First-principles data

Q: What does CHGNet 0.3.0 (machine-learned potential) give for half-Heusler NiMnSb (space group F-43m) (+1.2% uniaxial strain along [001])?
A: The energy relative to the unstrained cell is 0.570 meV/atom and the uniaxial stress, positive in tension is 0.884 GPa.

Task: estimate the GGA-PBEsol result for Cu2Ni (space group No. 225).
Answer: lowest optical phonon at the zone centre (negative if imaginary) 191.9 cm⁻¹

Task: estimate the r²SCAN result for AuAlTe2 (space group R-3m).
Answer: volume 24.2 Å³/atom

Q: What does GGA-PBEsol give for PbCd2S3 (space group Cmmm)?
A: The density is 5.997 g/cm³, the mean distance to the nearest neighbour is 2.617 Å, the lattice constant a is 5.152 Å, the lattice constant b is 14.92 Å, the lattice constant c is 3.805 Å and the mean distance from the Pb site to its 8 nearest neighbours is 3.134 Å.

Q: What does r²SCAN+D3(BJ) give for ordered InTe0.5Se0.5 (space group No. 160)?
A: The volume is 32.6 Å³/atom.

Task: estimate the LDA result for CuGaKAs2 (space group No. 115).
Answer: formation energy -0.20 eV/atom

Q: What does SevenNet-l3i5 (machine-learned potential) give for karrooite (Ti2MgO5) (space group No. 63) (biaxially strained by -2% in the (001) plane)?
A: The volume is 11.4 Å³/atom.
In the lab, unstrained Ti2MgO5 (Cmcm) shows a volume of 11.37 Å³/atom (diffraction).

Task: estimate the GGA-PBE result for cubic double perovskite BiKRb2F6.
Answer: hole mass (harmonic mean over directions) 1.971 m_e

Task: estimate the r²SCAN result for cubic perovskite PbKBr3.
Answer: bulk modulus 21 GPa

Q: What does HSE06 give for a sheet of CdO (remark: doubtful: the step to a band edge, which was taken from another method's bands, may not hold here)?
A: The electron affinity is 4.22 eV.

Task: estimate the LDA result for Ge-I.
Answer: density of states within about 0.2 eV of the Fermi level 0.016 states/eV per atom, shear modulus (Hill average) 50.48 GPa, Young's modulus (Hill average) 122.6 GPa, elastic constant C11 121.1 GPa, elastic constant C12 46.89 GPa and elastic constant C44 62.06 GPa
Experimentally, Ge (Fd-3m) has a shear modulus of 54.6 GPa, a Young's modulus of 141 GPa (orientation average), a C11 of 124 GPa (diamond, 298 K, ultrasound), a C12 of 48.26 GPa (diamond, single crystal, 298 K) and a C44 of 67.1 GPa (single crystal, 298 K).

Q: What does r²SCAN give for BiMg (space group No. 187) (remark: doubtful: it relaxed to a cell whose proportions differ from the given one's by over 8%)?
A: The volume is 27.7 Å³/atom.

Task: estimate the WC result for a nanosheet of ordered In0.5Ga0.5Se (remark: without LO-TO splitting).
Answer: highest zone-center phonon 272 cm-1

Task: estimate the GGA-PBEsol result for MnB2 (space group No. 191) (biaxially strained by +3% in the (0001) plane).
Answer: density of states within about 0.4 eV of the Fermi level 0.252 states/eV per atom, largest spin moment on one atom 2.177 μB, energy relative to the unstrained cell 25.69 meV/atom and mean in-plane stress, positive in tension 17.89 GPa
In the lab, unstrained MnB2 (P6/mmm) shows an ordered moment of 2.6 μB (powder, for Mn, neutron diffraction).

Q: What does GGA-PBEsol give for ordered Hf0.5Zr0.5O2 (space group No. 115) (under an applied pressure of 3 GPa)?
A: The lowest optical phonon at the zone centre (negative if imaginary) is 108.2 cm⁻¹.

Q: What does r²SCAN+rVV10 give for GeSb2Te4 (space group No. 160) (remark: doubtful: it includes the strain energy of another functional's geometry)?
A: The formation energy is -0.10 eV/atom.
When GeSb2Te4 (layered tetradymite-like, R-3m) is measured, the formation enthalpy is -79.14 kJ/mol (298 K, silver-saturated, extrapolated from 455-505 K, EMF of galvanic cells).

Q: What does GGA-PBE give for SmB5P (space group No. 99) (+1.2% axial strain in the [001] direction)?
A: The lattice constant a is 4.230 Å, the lattice constant c is 4.590 Å, the density is 4.758 g/cm³, the mean distance to the nearest neighbour is 1.866 Å, the shortest distance from P to its first shell of neighbours is 1.853 Å and the longest distance from P to its first shell of neighbours is 2.029 Å.

Q: What does PBE+rVV10L give for GaZn2CuS4 (space group No. 121) (+2% axial strain in the [001] direction)?
A: The electron effective mass is 0.16 m_e.

Q: What does GGA-PBE give for MoW2Si6 (space group No. 21)?
A: The volume is 13.6 Å³/atom.

Task: estimate the GFN1-xTB (tight binding) result for Al4P2AsSb (space group No. 160).
Answer: lowest optical phonon at the zone centre (negative if imaginary) 15.09 cm⁻¹

Q: What does GGA-PBE give for Mo2TaSc (space group No. 10)?
A: The lowest optical phonon at the zone centre (negative if imaginary) is 116.9 cm⁻¹.

Task: estimate the CHGNet 0.3.0 (machine-learned potential) result for L10 NiMn (space group P4/mmm).
Answer: volume 12.4 Å³/atom
Measurements on it find a volume of 11.89 Å³/atom (diffraction).

Task: estimate the PET-OMAD-S+D3(BJ) (machine-learned potential) result for HfF2I2 (space group No. 65) (remark: without LO-TO splitting).
Answer: highest zone-center phonon 445 cm-1

Task: estimate the vdW-DF-cx result for Sn5O6 (space group No. 14).
Answer: hole mass (harmonic mean over directions) 0.792 m_e

Task: estimate the GGA-PBEsol result for manganite (HMnO2) (under an applied pressure of 4 GPa).
Answer: theoretical smallest direct gap 0.685 eV

Q: What does PBE0 give for NbIr2BiS8 (space group No. 31) (biaxially strained by -1% in the (001) plane)?
A: The theoretical smallest direct gap is 1.689 eV.

Q: What does AM05 give for BeZnS2 (space group P3m1)?
A: The volume is 16.7 Å³/atom.

Q: What does PBE+D3(BJ) give for NbBiSe4 (space group No. 187)?
A: The formation energy is -0.35 eV/atom.

Task: estimate the GGA-PBE result for Ga2InBSb4 (space group No. 156).
Answer: bulk modulus 47 GPa

Task: estimate the LDA result for monoclinic NbTe2 (space group C2/m).
Answer: density of states at the Fermi level 0.418 states/eV per atom

Q: What does GGA-PBEsol give for Ti2SrBaO6 (space group No. 225)?
A: The lattice constant a is 7.876 Å, the density is 5.665 g/cm³, the mean distance to the nearest neighbour is 2.132 Å, the shortest distance from Ba to its first shell of neighbours is 2.785 Å and the longest distance from Ba to its first shell of neighbours is 2.785 Å.

Q: What does PET-OMat-S (machine-learned potential) give for Co5Fe3B4 (space group No. 38) (+1% axial strain in the [010] direction)?
A: The volume is 8.8 Å³/atom.